Computed values

DFT-r2SCAN predicts that the (02-21) surface of Sr3Mg8V(PO4)8 (space group P-3) has an E_vac − E_VBM of 3.09 eV. DFT (LDA) gives TaTe2 (space group P63/mmc) a calculated Eg of 0.00 eV. As measured, TaTe2 (C2/m) has a band gap of 0 eV (metallic, no gap). DFT-r2SCAN gives the (110) surface of Sr2CuSi3 (space group Fmmm) an E_surf of 0.99 J m-2. DFT-r2SCAN predicts that cubic calcium hafnium sulfide Ca₆HfS₈ (space group Fm-3m, #225) has an elongation of the equilibrium crystal habit of 1, a flatness of the crystal's equilibrium form of 1, a surface area fraction of the dominant form on the equilibrium crystal shape of 100 %, an area-weighted mean surface energy from the Wulff construction of 0.517 J m-2, an E_f of a 5 nm nanoparticle of -2.228 eV/atom and an equilibrium crystal shape (ECS) sphericity Ψ of 0.81. r2SCAN+rVV10 predicts that monoclinic KSn(C₂O₄)F (space group P2₁/c, #14) has a calculated Eg of 2.82 eV. DFT-r2SCAN predicts that the (107) face of tetragonal KBaAg₂Po₄ (space group I4mm, #107) has an E_surf of 0.30 J m-2. DFT-r2SCAN predicts that CaPd2O4 (space group I41/a) has a calculated Eg of 0.00 eV. r2SCAN+rVV10, at 300 K with vibrations gives monoclinic bismuth indium sulfide Bi₂In₄S₉ (space group P2₁/m, #11) an equilibrium volume at room temperature (r2SCAN + phonons) of 23.71 A^3/atom. Experiment gives it a volume of 23.40 Å³/atom (diffraction). r2SCAN+rVV10 predicts that rhombohedral Mg₂NCl (space group R-3m, #166) (remark: no self-trapped carrier was found) has a self-trapping energy of the hole polaron of 0.00 eV. DFT-r2SCAN gives orthorhombic niobium tungsten boride NbW₂B₄ (space group Immm, #71) a magnetization M of 0.00 Bohr magnetons per atom. r2SCAN+rVV10 gives cubic Cu-Au compound Cu₇Au (space group Fm-3m, #225) a theoretical density of 10.96 g/cm^3, an energy above the convex hull of competing phases of 26 meV per atom, an energy of cohesion of 4.09 eV/atom and a DOS at EF of 0.28 per eV per atom. DFT-r2SCAN gives rhombohedral dysprosium molybdenum oxide Dy₆MoO₁₂ (space group R-3, #148) a mean atomic volume of 13.4 A^3/atom.